MgZnSn2O6 [R3]
functional: DFT-r2SCAN
directional harmonic mean hole mass ⟨1/mh*⟩⁻¹: 2.133 mₑ

PbSi₂ [#12], -1.6% (001) biaxial strain
functional: DFT-PBE
longest Pb bond length in the first coordination shell: 2.956 angstrom
ε⊥ (normal to the (001) plane): 1.267 %

ScInAlGaO₆ [#146]
functional: DFT-PBEsol
cell volume per atom: 10.6 Å3/atom

pyrochlore La₂Ti₂O₇ [#227], +1% (001) biaxial strain
functional: PET-OMAD-S (machine-learned potential)
E(ε) − E(0): 2.065 meV per atom
average in-plane stress (σxx + σyy)/2 (tensile > 0): 2.240 GPa

SnCS₄ [#12]
functional: DFT-r2SCAN
remark: doubtful
me*: 0.77 mₑ

SnO [#12]
functional: DFT-PBE
calculated bandgap energy: 0.00 eV
measured: SnO (P4/nmm): band gap 0.7 eV (indirect, approximate)

SnCdSeTe [#160], fixed SnGeSeTe cell
functional: rVV10
lowest optical-branch frequency at the BZ center (negative for an imaginary mode): 48.63 1/cm

CaSnS₃ [#99]
functional: DFT-PBE
DOS near EF (about ±0.2 eV): 0.166 states/eV per atom

TiNbN₂ [#227]
functional: DFT-r2SCAN
remark: doubtful: it includes the strain energy of another functional's geometry
heat of formation: -1.50 eV/atom

Ti2N2O [Cmc21], on the lattice of Ge2N2O
functional: DFT-PBEsol
average nearest-neighbor distance: 1.827 angstrom
mean bond length between the Ti site and its 4 nearest neighbours: 1.861 angstrom

CoNi₃ [#65], (001)-plane biaxial strain: +2%, cell clamped out of plane
functional: vdW-DF-cx
DOS near EF (about ±0.2 eV): 1.434 states/eV per atom
average Fermi velocity: 2.373 10⁵ m/s
near-EF spin polarization: -77.78 %
largest on-site spin moment: 1.685 Bohr magnetons
measured: unstrained CoNi3 (alloy, Fm-3m): ordered moment 1.9 μB (for Co, neutron diffuse scattering)

GeSb₂Se₂Te₂ [#166]
functional: PBE+D3(BJ)
DOS near EF (about ±0.2 eV): 0.439 states/eV per atom